First-principles data

crystal, symmetry, case, functional, remark, highest-frequency Γ mode without LO–TO splitting [cm⁻¹], experiment
TlCaO₆Cl, P312, -, r²SCAN+D3(BJ)-ATM, without LO-TO splitting, 671, -
HfSnO4, Pmmm, -, GGA-PBEsol, without LO-TO splitting, 780, -
GaZnCsF₆, P312, -, GGA-PBEsol, without LO-TO splitting, 500, -
CO₂, Pa3̄, -, r²SCAN+D3(BJ), without LO-TO splitting, 2395, "CO2 (alpha-CO2 (cubic), Pa-3): highest zone-centre phonon = 2344 cm⁻¹ (film, 65 K, infrared transmission spectroscopy)"
GaNaCs₂H₆, Fm3̄m, at the lattice parameters of Cs₂NaInH₆, GGA-PBEsol, without LO-TO splitting, 1306, -
AlZnAsS, R3m, (101̄0) in-plane biaxial strain of +3%, r2SCAN meta-GGA, without LO-TO splitting, 382, -
ZrYBa₂O₆, C2/m, (001) in-plane biaxial strain of +1.2%, r2SCAN meta-GGA, without LO-TO splitting, 714, -
wolframite NbInO₄, -, "+1.5% shear, axes [100] and [010]", PET-MAD-S 1.6 (machine-learned potential), without LO-TO splitting, 780, "unstrained NbInO4 (P2/c): highest zone-centre phonon = 817 cm⁻¹ (powder, Raman spectroscopy)"
SnO₂, Pbca, "+1.5% biaxial strain parallel to (001), zero out-of-plane strain", GGA-PBEsol, without LO-TO splitting, 673, "unstrained SnO2 (rutile, P42/mnm): highest zone-centre phonon = 776 cm⁻¹ (B2g Raman)"
Ag₂PdY₃, P4/mmm, under 0.5 GPa, PET-MAD-S 1.6 (machine-learned potential), without LO-TO splitting, 160, -
SiSeS, P2/m, -, r²SCAN+D3(BJ), without LO-TO splitting, 528, -
Cu₅YSb, P4/mmm, -, GGA-PBEsol, without LO-TO splitting, 214, -